According to DFT (PBEsol), GeSi5N8 in I-4 (remark: without LO-TO splitting) has a highest optical phonon frequency at Γ of 935 cm-1. According to SevenNet-l3i5 (machine-learned potential), ScIn5N6 in R3 (remark: without LO-TO splitting) has a highest optical phonon frequency at Γ of 550 cm-1. According to DFT (PBEsol), Cd4As2S in P3m1 (remark: without LO-TO splitting) has a highest optical phonon frequency at Γ of 320 cm-1. According to PET-MAD-S 1.6 (machine-learned potential), matlockite-type CaFI in P4/nmm (remark: without LO-TO splitting) has a highest optical phonon frequency at Γ of 341 cm-1. In the lab, unstrained PbTe (rocksalt, Fm-3m) shows a highest zone-centre phonon of 25.81 cm⁻¹ (single crystal, 100 K, inelastic neutron scattering). At the DFT (PBEsol) level, rock-salt PbTe in Fm-3m (-1.2% uniaxial deformation along [001]) (remark: without LO-TO splitting) shows a highest optical phonon frequency at Γ of 57 cm-1. At the DFT-LDA level, TaAlBa2O6 in P4/mmm (remark: without LO-TO splitting) shows a highest optical phonon frequency at Γ of 717 cm-1. At the MACE-MPA-0 (machine-learned potential) level, MoW2NbC4 in Cmm2 (remark: without LO-TO splitting) shows a highest optical phonon frequency at Γ of 602 cm-1. According to DFT (PBEsol), TaNaS3 in R3c (remark: without LO-TO splitting) has a highest optical phonon frequency at Γ of 474 cm-1. At the WC level, hexagonal close-packed Ru (at a pressure of 4 GPa) (remark: without LO-TO splitting) shows a highest optical phonon frequency at Γ of 277 cm-1. When unstrained La2O3 (P-3m1) is measured, the highest zone-centre phonon is 408 cm⁻¹ (single crystal, Raman spectroscopy). At the DFT (PBEsol) level, hexagonal La2O3 (-1.6% isotropic strain within the (0001) plane) (remark: without LO-TO splitting) shows a highest optical phonon frequency at Γ of 442 cm-1. According to PET-MAD-S 1.6 (machine-learned potential), Al5AgTe8 in F-43m (remark: without LO-TO splitting) has a highest optical phonon frequency at Γ of 320 cm-1. According to DFT (PBEsol), Al2Ga in I4/mmm (at a pressure of 5 GPa) (remark: without LO-TO splitting) has a highest optical phonon frequency at Γ of 311 cm-1. At the DFT (PBEsol) level, InPdLi2 in F-43m (remark: without LO-TO splitting) shows a highest optical phonon frequency at Γ of 382 cm-1. According to MACE-MPA-0 (machine-learned potential), Bi3Zr5P in P6_3/mcm (remark: without LO-TO splitting) has a highest optical phonon frequency at Γ of 327 cm-1. According to PET-OMat-S (machine-learned potential), marcasite-type RuSb2 in Pnnm (+1.5% biaxial (100) strain at constant perpendicular cell length) (remark: without LO-TO splitting) has a highest optical phonon frequency at Γ of 219 cm-1. According to PET-MAD-S 1.6 (machine-learned potential), AlGa2PSb2 in P3m1 (remark: without LO-TO splitting) has a highest optical phonon frequency at Γ of 349 cm-1. At the DFT (PBE) level, WHf in Cmmm (remark: without LO-TO splitting) shows a highest optical phonon frequency at Γ of 152 cm-1. According to DFT (PBE), AlCu in P-6m2 (remark: without LO-TO splitting) has a highest optical phonon frequency at Γ of 300 cm-1. As measured, HfO2 (P21/c) has a highest zone-centre phonon of 773 cm⁻¹ (Raman scattering). At the optB88-vdW level, HfO2 in P42/nmc (remark: without LO-TO splitting) shows a highest optical phonon frequency at Γ of 648 cm-1. According to DFT (PBE), NiTiSi in F-43m (uniaxial strain ∥ [111]: +1.6%, transverse dimensions constant) (remark: without LO-TO splitting) has a highest optical phonon frequency at Γ of 322 cm-1. At the DFT (PBEsol) level, delta′-NbN in P6_3/mmc (+1.6% isotropic strain within the (0001) plane) (remark: without LO-TO splitting) shows a highest optical phonon frequency at Γ of 646 cm-1. According to DFT (PBEsol), AlYN2 in P4/mmm (remark: without LO-TO splitting) has a highest optical phonon frequency at Γ of 610 cm-1. According to DFT (PBEsol), MgZnSSe in P3m1 (remark: without LO-TO splitting) has a highest optical phonon frequency at Γ of 349 cm-1. According to DFT (PBE), Al3Pt2 in P-3m1 (-2.4% isotropic strain within the (0001) plane) (remark: without LO-TO splitting) has a highest optical phonon frequency at Γ of 355 cm-1. According to r2SCAN meta-GGA, a two-dimensional structure of SnSe (remark: without LO-TO splitting) has a highest optical phonon frequency at Γ of 205 cm-1. According to PET-MAD-S 1.6 (machine-learned potential), VTaSe5 in I4mm (remark: without LO-TO splitting) has a highest optical phonon frequency at Γ of 285 cm-1. According to PET-MAD-S 1.6 (machine-learned potential), AgAuPt2 in P2/m (remark: without LO-TO splitting) has a highest optical phonon frequency at Γ of 199 cm-1. According to PET-OMat-S (machine-learned potential), MoTi4N3 in P6_3/mmc (remark: without LO-TO splitting) has a highest optical phonon frequency at Γ of 565 cm-1. According to DFT (PBE), SnZrBa2O6 in Fm-3m (remark: without LO-TO splitting) has a highest optical phonon frequency at Γ of 739 cm-1. Experimentally, ZnO (P63mc) has a highest zone-centre phonon of 552 cm⁻¹ (the silent B1 mode, at 10 K, by inelastic neutron scattering, on a single crystal). At the DFT (PBEsol) level, wurtzite ZnO (remark: without LO-TO splitting) shows a highest optical phonon frequency at Γ of 532 cm-1. At the PET-MAD-S 1.6 (machine-learned potential) level, Hf2Ba2P3I3 in P-6m2 (remark: without LO-TO splitting) shows a highest optical phonon frequency at Γ of 353 cm-1. As measured, unstrained NbP (non-centrosymmetric body-centred tetragonal (NbAs type), I41md) has a highest zone-centre phonon of 389.2 cm⁻¹ (single crystal, 300 K, polarized micro-Raman). According to DFT (PBEsol), NbP in I4_1md (+3% biaxial (110) strain at constant perpendicular cell length) (remark: without LO-TO splitting) has a highest optical phonon frequency at Γ of 366 cm-1.